{"formula": "Na6SbBi", "sg": "P-6m2", "xc": "HSE06+D3(BJ)", "calculated band gap [eV]": 0.5}
{"formula": "InGaSeTe", "sg": "P-6m2", "xc": "PBE+D3(BJ)", "volume [Å³/atom]": 29}
{"formula": "ordered Na0.25Rb0.75H", "sg": "Pmmm", "case": "+1% strain along [010], no Poisson relaxation", "xc": "DFT-LDA", "calculated smallest direct gap [eV]": 1.796}
{"formula": "Nb3Mo3Al2", "sg": "R32", "case": "biaxial ε∥ = +1%, (0001) plane", "xc": "revPBE", "volume [Å³/atom]": 17}
{"formula": "LaAgSTe", "sg": "P2_1/c", "case": "biaxial ε∥ = -0.8%, (010) plane", "xc": "PBE0@PBE", "calculated smallest direct gap [eV]": 2.099}
{"formula": "Cs2Ag2TiS4", "sg": "P4_2/mcm", "xc": "GGA-PBEsol", "hole mass (harmonic mean over directions) [m_e]": 0.576}
{"formula": "RuCo", "sg": "Pm-3m", "xc": "PW91", "density of states within about 0.2 eV of the Fermi level [states/eV per atom]": 1.628, "mean Fermi velocity [10⁵ m/s]": 3.296, "spin polarisation near the Fermi level [%]": -50.15, "largest spin moment on one atom [μB]": 1.331}
{"formula": "InGaZnO4", "sg": "R3m", "case": "uniaxial [11-20] strain of +1%", "xc": "GGA-PBEsol", "remark": "doubtful", "hole mass (harmonic mean over directions) [m_e]": 1.002}
{"formula": "NiBi2S2Te2", "case": "two-dimensional structure", "xc": "GGA-PBEsol", "density of states within about 0.2 eV of the Fermi level [states/eV per atom]": 0.344, "spin polarisation near the Fermi level [%]": -12.12, "largest spin moment on one atom [μB]": 1.024}
{"formula": "Cd4ZnSe4Te", "sg": "R3m", "case": "uniaxial [0001] strain of -2%", "xc": "MACE-MPA-0+D3(BJ) (machine-learned potential)", "volume [Å³/atom]": 29}
{"formula": "Nb3AsP2", "sg": "Cm", "case": "biaxial ε∥ = +0.75%, (001) plane", "xc": "GGA-PBE", "volume [Å³/atom]": 17}
{"formula": "GeSb2Te4", "sg": "R-3m", "case": "+1.5% biaxial strain in (10-10), no Poisson relaxation", "xc": "GGA-PBE", "energy relative to the unstrained cell [meV/atom]": 4.213, "mean in-plane stress, positive in tension [GPa]": 1.462}
{"formula": "LaNi2", "sg": "P6/mmm", "case": "on the lattice of LaAg2", "xc": "GGA-PBEsol", "density of states within about 0.2 eV of the Fermi level [states/eV per atom]": 1.369, "mean Fermi velocity [10⁵ m/s]": 1.780, "spin polarisation near the Fermi level [%]": -35.17, "largest spin moment on one atom [μB]": 0.189}
{"formula": "ordered HgS0.25Se0.75", "sg": "Cm", "xc": "Stillinger-Weber (force field)", "lowest optical phonon at the zone centre (negative if imaginary) [cm⁻¹]": 47.10}
{"formula": "Cu3Au-type MnPt3", "experimental value": "volume = 14.80 Å³/atom (diffraction)", "xc": "GGA-PBE", "volume [Å³/atom]": 15}
{"formula": "Li2TaNbO6", "sg": "R-3", "case": "strained +1.5% in shear between [11-20] and [1-100]", "xc": "SevenNet-l3i5+D3(BJ) (machine-learned potential)", "energy relative to the unstrained cell [meV/atom]": 0.692, "shear stress [GPa]": 1.370}
{"formula": "layered LiNiO2", "sg": "R-3m", "case": "on the lattice of LiMoO2", "xc": "GGA-PBEsol", "net magnetic moment [μB/atom]": 0.2}
{"formula": "Ga2AlBSb4", "sg": "R3m", "xc": "DFT-LDA", "density of states within about 0.2 eV of the Fermi level [states/eV per atom]": 0.028}
{"formula": "Fe2Co3Pt3", "sg": "P-4m2", "xc": "EAM (force field)", "remark": "without LO-TO splitting", "highest zone-center phonon frequency [cm-1]": 259}
{"formula": "ordered W0.5Mo0.5S2", "case": "two-dimensional structure", "xc": "GGA-PBE", "mean in-plane Young's modulus of the sheet [N/m]": 130.9}
{"formula": "CaCdO2", "sg": "P4/mmm", "xc": "DFT-LDA", "volume [Å³/atom]": 13}
{"formula": "PbSi3C2Ge2", "sg": "P3m1", "xc": "GGA-PBEsol", "formation energy [eV/atom]": 0.2}
{"formula": "Lu2YSc3O9", "sg": "P3m1", "case": "biaxial ε∥ = -3%, (0001) plane", "xc": "r²SCAN", "volume [Å³/atom]": 12}
{"formula": "GeSi6C7", "sg": "R3m", "case": "constrained to the SnSi6C7 lattice", "xc": "GGA-PBE", "mean electron effective mass [m_e]": 0.41}